DFT results

HSE06 predicts that LaInO in P4/nmm has a net magnetic moment μ of 0.00 Bohr magnetons per atom.
HSE06 gives monoclinic Ge3In2MgTe2 in C2, No. 5 a computed direct band gap of 0.83 eV and a bandgap calculated with spin–orbit coupling (SOC) of 0.73 eV.
r2SCAN gives the (122) surface plane of orthorhombic AuLa6Rh3 in Amm2, No. 38 a surface energy of 0.76 J m⁻².
r²SCAN+rVV10 predicts that the (100) surface plane of tetragonal BKN2Na2 in I4/mmm, No. 139 has a surface energy of 0.68 J m⁻².
r2SCAN predicts that the (010) surface plane of orthorhombic HoIr2Zr3 in Pmc2_1, No. 26 has a DFT-r2SCAN adsorption energy of atomic fluorine of -3.205 eV.
r²SCAN+rVV10 predicts that MoIn31P32 in Cmm2 has a mean atomic volume of 25.4 Å^3/atom.
r2SCAN gives rhombohedral CaF6Sn in R-3, No. 148 a net magnetic moment μ of 0.00 Bohr magnetons per atom.
r2SCAN gives orthorhombic Pb4Y5 in Cmce, No. 64 a bulk modulus B0 of 60 GPa.
r2SCAN predicts that interstitial H in BaCu8P4 in I4/m has a binding energy of a single interstitial H atom of -0.78 eV, a relaxation volume Ω_rel of an interstitial hydrogen atom of 6.7 Å^3 and a change in total magnetic moment of the cell on adding one H atom of 0.00 Bohr magnetons.
Experimentally, CrN (Fm-3m) has a bulk modulus of 257 GPa (powder, 300 K, synchrotron X-ray diffraction in a large-volume press). r²SCAN+U predicts that rock-salt CrN in Fm-3m has a bulk modulus B0 of 270 GPa.
RPBE gives the (0001) surface of Nb3W2Mo4 in P-3m1 a RPBE E_ads(CO, molecular) of -1.88 eV.
DD-RSH-CAM gives VBO4 in I-4 a computed VBM–CBM gap of 6.65 eV.
G0W0 with the Bethe-Salpeter equation (from r²SCAN) gives beta-HfMo2O8 a computed optical band gap (G0W0-BSE) of 3.80 eV, a lowest G₀W₀-BSE excitation energy at Q = 0 of 3.89 eV and a computed exciton binding energy Eb accounted for in the optical band gap of 1.04 eV.
RPBE predicts that the (100) surface plane of monoclinic Pd3Se4 in C2/m, No. 12 has a surface energy of 0.26 J m⁻².
r2SCAN gives UHfN2 in R-3m a heat of formation of -1.79 eV per atom.
Experimentally, Rb2PdBr6 (Fm-3m) has a volume of 27.94 Å³/atom (diffraction). r²SCAN+rVV10 predicts that vacancy-ordered double perovskite Rb2PdBr6 in Fm-3m has a mean atomic volume of 30.4 Å^3/atom.
r2SCAN predicts that monoclinic FeGeMn4 in C2/m, No. 12 has a bulk modulus B0 of 99 GPa.
r2SCAN gives orthorhombic RhZr in Cmcm, No. 63 a crystallographic density Dx of 8.91 g/cm^3, an energy relative to competing phases of -80 meV atom⁻¹, a cohesive energy of 6.42 eV per atom and a Fermi-level density of states of 0.39 per eV per atom.
HSE06+TS (on r²SCAN+U+rVV10's structures) gives rhombohedral Cl2NiO8 in R-3, No. 148 (scheme: MBD-FI, parts: layers) an exfoliation energy per unit area (HSE06+TS-vdW) of 9.0 meV/Å^2.
PBEsol predicts that monoclinic Cl48CuK7Rb16Rh8 in Cm, No. 8 has a net magnetic moment μ of 0.00 Bohr magnetons per atom.
HSE06 predicts that tetragonal Cu2O5S2Sc2Sr3 in I4/mmm, No. 139 has a Nv*K* (electrons, HSE06) of 0.9, a HSE06 electron effective mass along the lightest direction of 0.38 mₑ, a HSE06 conduction-band effective mass in the heavy-mass direction of 0.50 mₑ, a min[E_CB2(k) − E_CB1(k)] for k near the CBM (HSE06) of 0.60 eV, an assured HSE06 conduction-band complexity factor of 0.9 and an assured conduction-band density of states effective mass at the HSE06 level of 0.39 mₑ.
r²SCAN+rVV10 predicts that half-Heusler BiLaPt has a crystallographic density Dx of 10.96 g/cm^3, an energy relative to competing phases of -56 meV atom⁻¹, a cohesive energy of 5.45 eV per atom and a Fermi-level density of states of 0.00 per eV per atom.
r2SCAN predicts that tetragonal AgPt15Si8 in I-4m2, No. 119 has a modulus of rigidity of 69 GPa and an E of 186 GPa.
r2SCAN predicts that orthorhombic Ni4Pb3Sn in Pmmn, No. 59 has a net magnetic moment μ of 0.00 Bohr magnetons per atom.
r2SCAN gives rhombohedral Ag2Pt3 in R-3m, No. 166 a bulk modulus B0 of 196 GPa.
r²SCAN+rVV10 gives tetragonal Er4GeSe3 in I4/mmm, No. 139 (remark: 90% if the elements aren't told apart) a fraction of the Wulff shape covered by the predominant {hkl} family of 59 %.
Experimentally, CaWO4 (I41/a) has a density of 6060 kg/m³. r2SCAN predicts that CaWO4 in P2/c has a crystallographic density Dx of 6.27 g/cm^3, an energy relative to competing phases of 33 meV atom⁻¹ and a cohesive energy of 6.41 eV per atom.
r²SCAN, quasi-harmonic to first order predicts that monoclinic C5Ta2Ti4 in C2/m, No. 12 has an average linear CTE at room temperature (r2SCAN) of 5.1 ppm/°C, an average linear thermal expansion coefficient from 300 to 1000 K calculated with r2SCAN of 6.4 ppm/°C, a Grüneisen γ (300 K, r²SCAN) of 1.32 and a (∂P/∂T)_V at room temperature (r2SCAN) of 3.44 MPa/K.
r²SCAN+rVV10 predicts that orthorhombic Sn2Te3 in Pnma, No. 62 has a mean atomic volume of 32.7 Å^3/atom.
HSE06 gives rhombohedral AsInTe3 in R3m, No. 160 (remark: without spin-orbit coupling) a computed VBM–CBM gap of 0.09 eV.
As measured, K2TiSi3O9 (P63/m) has a formation enthalpy of -4395.1 kJ/mol (wadeite, 298 K, drop-solution calorimetry). r²SCAN+rVV10 predicts that K2TiSi3O9 in P63/m has a heat of formation of -3.01 eV per atom.
r²SCAN+rVV10 predicts that tetragonal Ag3PbS4 in I-42m, No. 121 has a bulk modulus B0 of 61 GPa.